* NaCaYF$_6$ in P3, #143: HISS cell volume per atom 12.2 A^3/atom
* Fe$_4$Ir in I4/m, #87, under uniaxial strain of +3% in the [110] direction: HISS net magnetic moment μ 2.65 μB per atom
* Sr2Co2GaGe in P4mm, on the lattice of Sr2Ir2GaGe: r²SCAN net magnetic moment μ 0.21 μB per atom
* Sn$_2$BiNbO$_6$ in R3, #146: rVV10 (remark: doubtful) hole effective mass (harmonic mean over directions) 0.716 mₑ
* Mg$_2$Cd$_2$BeSe$_5$ in Imm2, #44: vdW-DF3-opt2 electron band mass 0.15 mₑ
* Mg$_3$Te$_2$Se in Immm, #71: SevenNet-l3i5 (machine-learned potential) cell volume per atom 24.7 A^3/atom
* antiperovskite Co$_3$InN: r²SCAN frequency of the lowest Γ-point optical mode (negative values denote imaginary frequencies) 165.2 cm⁻¹
* CaGeIn4Se8 in R3m: SevenNet-0 (machine-learned potential) bulk modulus B 40 GPa
* BaAgAl in P4/nmm, #129, constrained to the BaAgSn lattice: PBEsol+D3(BJ) average DOS within approximately ±0.2 eV of the Fermi level 1.021 states/eV per atom
* Hf$_2$GaC in R$\bar{3}$m, #166: mBEEF average DOS within approximately ±0.2 eV of the Fermi level 0.251 states/eV per atom, Fermi velocity averaged over the Fermi surface 6.559 10⁵ m/s, structural energy difference relative to the P63/mmc form 14.73 meV atom⁻¹
* Sr4SnPbO8 in C2/m: SevenNet-0 (machine-learned potential) cell volume per atom 16.1 A^3/atom
* VHfCN in I-4m2: MACE-MPA-0 (machine-learned potential) (remark: without LO-TO splitting) highest-frequency Γ mode without LO–TO splitting 669 cm⁻¹
* PdRh$_2$ in P$\bar{3}$m1, #164: SCAN average DOS within approximately ±0.2 eV of the Fermi level 1.550 states/eV per atom, Fermi velocity averaged over the Fermi surface 3.705 10⁵ m/s
* Bi$_2$O$_2$Se (bismuth oxyselenide) in I4/mmm, #139: GGA-PBEsol cell volume per atom 18.2 A^3/atom; vs expt.: volume 18.49 Å³/atom (diffraction)
* GaAl$_2$P$_2$N in Imm2, #44: r²SCAN cell volume per atom 16.8 A^3/atom
* YGaGe$_2$ in P4/mmm, #123: LDA C$_{33}$ 116.0 GPa, C$_{44}$ 45.81 GPa, Poisson's ratio from the Hill-averaged bulk and shear moduli 0.303, aggregate compressional wave velocity V$_P$ 4.458 km/s, transverse elastic wave velocity in the polycrystal 2.368 km/s, Θ$_D$ (elastic) 297.5 K
* Mn2CoSn in F-43m, +2.4% uniaxial strain along [111], other dimensions held: HSE03 calculated VBM–CBM gap 0.00 eV
* ZrNbV$_4$ in F$\bar{4}$3m, #216, under uniaxial strain of +1% in the [111] direction: optB88-vdW cell volume per atom 15.7 A^3/atom
* CSi$_4$ in C2/m, #12: PET-OMAD-S (machine-learned potential) arithmetic mean of the Voigt and Reuss shear moduli 69.22 GPa, Hill Young's modulus E$_H$ 173.4 GPa, Poisson's ratio from the Hill-averaged bulk and shear moduli 0.253, estimated Vickers hardness (empirical correlation) 10.45 GPa, aggregate compressional wave velocity V$_P$ 8.866 km/s, transverse elastic wave velocity in the polycrystal 5.101 km/s
* TiCuGaAl in Pmmm, #47, constrained to the HfCuGaAl lattice: HSE12s average DOS within approximately ±0.2 eV of the Fermi level 0.343 states/eV per atom, Fermi velocity averaged over the Fermi surface 5.895 10⁵ m/s
* NbV2 in Fd-3m: GGA-PBEsol (remark: without LO-TO splitting) highest-frequency Γ mode without LO–TO splitting 360 cm⁻¹
* PbCd$_4$Se$_5$ in Imm2, #44: SCAN calculated VBM–CBM gap 1.51 eV
* c-boron nitride, under uniaxial strain of -1% in the [111] direction: HSE calculated VBM–CBM gap 5.90 eV; vs expt.: unstrained BN (zincblende, F-43m): band gap 6.4 eV (300 K)
* CdPt$_5$As in P4/mmm, #123: GGA-PBEsol enthalpy of formation -0.24 eV atom⁻¹
* Ca$_4$Mg$_2$BiAsSb$_2$ in Pm, #6: HSE calculated VBM–CBM gap 1.18 eV
* MgHfO3 in R32: HSE06+BSE ground-state direct-exciton binding energy 1.032 eV, lowest bright exciton energy 4.502 eV, refractive index at 589 nm including excitonic effects 2.008
* Pd4Se in P-421c, +3.6% uniaxial strain along [001]: HSE calculated VBM–CBM gap 0.00 eV; vs expt.: unstrained Pd4Se (P-421c): band gap 0 eV (a metal, no gap)
* In4P2AsSb in I-4: PET-OMat-S (machine-learned potential) cell volume per atom 29.5 A^3/atom
* RbKNaTiOF5 in Imm2: r²SCAN (remark: doubtful) hole effective mass (harmonic mean over directions) 3.791 mₑ
* InGa$_3$Al$_2$Sb$_6$ in Pmm2, #25: r²SCAN (remark: without LO-TO splitting) highest-frequency Γ mode without LO–TO splitting 325 cm⁻¹
* GaAlBAs3 in C2221: SCAN calculated VBM–CBM gap 1.34 eV
* CaLaAgCu in F-43m: HSE average DOS within approximately ±0.2 eV of the Fermi level 0.603 states/eV per atom, Fermi velocity averaged over the Fermi surface 5.398 10⁵ m/s